Simulation summary

[rSCAN] PtTe2 in P-3m1, As substituting for Te, 1 in 18 (remark: doubtful: it includes the strain energy of another functional's geometry): ΔE_sub = 0.24 eV
[GLLB-SC] δ-GaSe in P63mc, No. 186, two-dimensional crystal, 1 ML: computed bandgap energy = 3.29 eV; vs measured: GaSe (P63mc): band gap 2.3 eV (film, 3 layers, 77 K, scanning tunnelling spectroscopy)
[DFT-PBE] GaAl5As2P4 in Cm, No. 8, Te substituting for P (site 2 of 4), substituted fraction x = 1/12: lattice constant a = 13.49 angstrom, lattice parameter b = 3.671 angstrom, lattice parameter c = 8.828 angstrom, average bond length at the dopant site (6 nearest neighbors) = 2.830 angstrom, lattice volume change on a per-atom basis = 2.465 %
[DFT (LDA)] cubic Mn3Ga in Fm-3m, No. 225 (remark: not the ground state): average band velocity magnitude at EF = 1.764 10⁵ m/s, largest on-site spin moment = 0.000 Bohr magnetons; vs measured: Mn3Ga (I4/mmm): ordered moment 2 μB (powder, for Mn, neutron diffraction)
[DFT (r2SCAN)] rhombohedral Sb in R-3m, (0001) surface, 18.4 Å film: N(E) within ~0.2 eV of EF = 0.094 states/eV per atom
[DFT (r2SCAN)] Pt7Au in Fm-3m, No. 225, Ni substituting for Pt (next to 12 Pt), substituted fraction x = 1/28 (remark: doubtful): total magnetization of the cell = 3.338 Bohr magnetons
[DFT (r2SCAN)] IrCu2Al3 in C2/m, No. 12, Ge substituting for Al (14-fold site), substituted fraction x = 1/12: N(E) within ~0.4 eV of EF = 0.258 states/eV per atom
[MACE-MPA-0 (machine-learned potential)] YOCl (101) surface in P4/nmm, No. 129, 6.6 Å thin film: surface energy = 0.68 J m-2